Calculated properties

## half-Heusler ZrPtSn, gap: own, wavelength: 2000, thickness: 500
r²SCAN with independent particles and HSEsol's gap, at long wavelengths results
long-wavelength refractive index (IPA): 3.822
long-wavelength birefringence in the independent-particle approximation: 0.000

## α-sodium antimony disulfide, gap: HSE06, wavelength: 589, thickness: 500
r²SCAN+rVV10 with independent particles and HSE06's gap, at long wavelengths results
long-wavelength refractive index (IPA): 2.788
long-wavelength birefringence in the independent-particle approximation: 0.406

## scheelite strontium tungstate, gap: HSE06, wavelength: 589, thickness: 500
r²SCAN with independent particles and HSE06's gap, at long wavelengths results
long-wavelength refractive index (IPA): 1.91
long-wavelength birefringence in the independent-particle approximation: 0.030
expt.: refractive index = 1.8947 (scheelite, single crystal, at 589.3 nm, in the basal plane, minimum deviation prism)

## sulvanite-type copper tantalum telluride, gap: own, wavelength: 589, thickness: 500
r²SCAN with independent particles and HSEsol's gap, at long wavelengths results
long-wavelength refractive index (IPA): 2.999
long-wavelength birefringence in the independent-particle approximation: 0.000

## Al5As3Se3 (Pmm2), gap: HSE06, wavelength: 589, thickness: 500
r²SCAN+rVV10 with independent particles and HSE06's gap, at long wavelengths results
long-wavelength refractive index (IPA): 2.582
long-wavelength birefringence in the independent-particle approximation: 0.023

## SiPN3 (No. 4), gap: HSE06, wavelength: 589, thickness: 500
r²SCAN with independent particles and HSE06's gap, at long wavelengths results
long-wavelength refractive index (IPA): 1.94
long-wavelength birefringence in the independent-particle approximation: 0.096

## Ag3BO3 (R-3c), gap: HSE06, wavelength: 589, thickness: 500
r²SCAN with independent particles and HSE06's gap, at long wavelengths results
long-wavelength refractive index (IPA): 2.14
long-wavelength birefringence in the independent-particle approximation: 0.115

## Si3As4 (No. 215), gap: own, wavelength: 589, thickness: 500
r²SCAN with independent particles and r²SCANh's gap, at long wavelengths results
long-wavelength refractive index (IPA): 3.539
long-wavelength birefringence in the independent-particle approximation: 0.000

## cubic BaZrO3 (Pm-3m), gap: HSE06, wavelength: 589, thickness: 500
r²SCAN with independent particles and HSE06's gap, at long wavelengths results
long-wavelength refractive index (IPA): 2.03
long-wavelength birefringence in the independent-particle approximation: 0.000

## La2ReO5 (No. 87), gap: HSE06, wavelength: 589, thickness: 500
r²SCAN with independent particles and HSE06's gap, at long wavelengths results
long-wavelength refractive index (IPA): 2.27
long-wavelength birefringence in the independent-particle approximation: 0.167

## Li2Mg3Si2 (No. 105), gap: own, wavelength: 589, thickness: 500
r²SCAN with independent particles and r²SCANh's gap, at long wavelengths results
long-wavelength refractive index (IPA): 3.687
long-wavelength birefringence in the independent-particle approximation: 0.002

## Sc2Ti2O7 (C2/m), gap: HSE06, wavelength: 589, thickness: 500
r²SCAN with independent particles and HSE06's gap, at long wavelengths results
long-wavelength refractive index (IPA): 1.99
long-wavelength birefringence in the independent-particle approximation: 0.066

## stannite CuZn2GaSe4, gap: HSE06, wavelength: 589, thickness: 500
r²SCAN with independent particles and HSE06's gap, at long wavelengths results
long-wavelength refractive index (IPA): 2.62
long-wavelength birefringence in the independent-particle approximation: 0.026

## LiMnTiO4 (No. 74), gap: HSE06, wavelength: 589, thickness: 50
r²SCAN+U with independent particles and HSE06's gap, at long wavelengths results
long-wavelength refractive index (IPA): 2.12
long-wavelength birefringence in the independent-particle approximation: 0.231

## Ti(SeO3)2 (No. 14), gap: HSE06, wavelength: 589, thickness: 500
r²SCAN with independent particles and HSE06's gap, at long wavelengths results
long-wavelength refractive index (IPA): 2.034
long-wavelength birefringence in the independent-particle approximation: 0.188

## dibarium trisilicate (No. 14), gap: HSE06, wavelength: 589, thickness: 500
r²SCAN with independent particles and HSE06's gap, at long wavelengths results
long-wavelength refractive index (IPA): 1.621
long-wavelength birefringence in the independent-particle approximation: 0.022
expt.: refractive index = 1.617 (powder, at 656 nm, least principal value, immersion)

## Ba5Nb4O15 (P-3m1), gap: own, wavelength: 589, thickness: 500
r²SCAN with independent particles and r²SCANh's gap, at long wavelengths results
long-wavelength refractive index (IPA): 2.14
long-wavelength birefringence in the independent-particle approximation: 0.100

## Mg2CdO3 (No. 164), gap: HSE06, wavelength: 589, thickness: 500
r²SCAN with independent particles and HSE06's gap, at long wavelengths results
long-wavelength refractive index (IPA): 1.88
long-wavelength birefringence in the independent-particle approximation: 0.057

## pseudocubic Si3P4 (No. 215), gap: own, wavelength: 589, thickness: 500
r²SCAN with independent particles and r²SCANh's gap, at long wavelengths results
long-wavelength refractive index (IPA): 3.293
long-wavelength birefringence in the independent-particle approximation: 0.000

## Ca2Ti3O8 (No. 12), gap: HSE06, wavelength: 589, thickness: 500
r²SCAN with independent particles and HSE06's gap, at long wavelengths results
long-wavelength refractive index (IPA): 2.06
long-wavelength birefringence in the independent-particle approximation: 0.123

## NiGeTeO6 (No. 102), gap: HSE06, wavelength: 413, thickness: 200
r²SCAN+U with independent particles and HSE06's gap, at long wavelengths results
long-wavelength refractive index (IPA): 2.02
long-wavelength birefringence in the independent-particle approximation: 0.089

## tetragonal zirconium oxide, gap: own, wavelength: 589, thickness: 500
r²SCAN+rVV10 with independent particles and r²SCAN+rVV10's gap, at long wavelengths results
long-wavelength refractive index (IPA): 2.26
long-wavelength birefringence in the independent-particle approximation: 0.109
expt.: ZrO2 (phase not stated): size of the birefringence = 0.07; ZrO2 (tetragonal, P42/nmc): refractive index = 2.05 (film, visible region, approximate)